Simulation summary

NaIn2SbTe2 [I-4m2]; PET-OMAD-S (machine-learned potential) (remark: without LO-TO splitting); highest zone-center phonon frequency: 185 cm⁻¹
BaCa4Cd [P4/mmm, No. 123]; DFT-PBEsol; volume: 39 Å³ per atom
Sr5CaAs4P2 [Amm2, No. 38]; PET-OMAD-S (machine-learned potential); transverse speed of sound in a polycrystal: 2.491 km/s; elastic Debye temperature: 270.5 K
ZnPt2In [Pmm2, No. 25], under biaxial strain of +1% in the (010) plane; DFT-r2SCAN; density of states within about 0.2 eV of the Fermi level: 0.258 states/eV per atom; mean Fermi velocity: 10.92 10⁵ m/s; energy relative to the unstrained cell: 2.256 meV/atom; mean in-plane stress, positive in tension: 2.166 GPa
hexagonal Ga2S3; DFT-PBEsol (remark: without LO-TO splitting); highest zone-center phonon frequency: 394 cm⁻¹ [expt.: Ga2S3 (Cc): highest zone-centre phonon = 407 cm⁻¹ (powder, Raman scattering)]
Sc2C [P-3m1]; DFT-PBEsol; volume: 18 Å³ per atom
MoAl4 [I4/m]; DFT-HSE06 (remark: doubtful: the cell is unstable against strain in DFT); elastic constant C11: 72.58 GPa; elastic constant C12: 229.2 GPa; elastic constant C13: 89.25 GPa; elastic constant C33: 220.5 GPa; elastic constant C44: 32.17 GPa
Rb6Cl2I3Br [C2, No. 5]; DFT-PBEsol; longitudinal speed of sound in a polycrystal: 2.485 km/s; transverse speed of sound in a polycrystal: 1.364 km/s; elastic Debye temperature: 129.7 K
WPtS3Se [P3m1]; DFT-HSE06 (remark: doubtful: it includes the strain energy of another functional's geometry); formation energy: -0.4 eV per atom
Pt8Cu2ZnHg [I4/mmm, No. 139]; DFT-r2SCAN; lowest optical phonon at the zone centre (negative if imaginary): 46.88 cm⁻¹
PdAl2 [P-62m, No. 189]; DFT-PBEsol; volume: 15 Å³ per atom
Li2NaZnF6 [I4/m, No. 87]; DFT-r2SCAN (remark: doubtful: the average over energy may be far from the value at the Fermi level itself, and can even change the other way); density of states within about 0.2 eV of the Fermi level: 0.860 states/eV per atom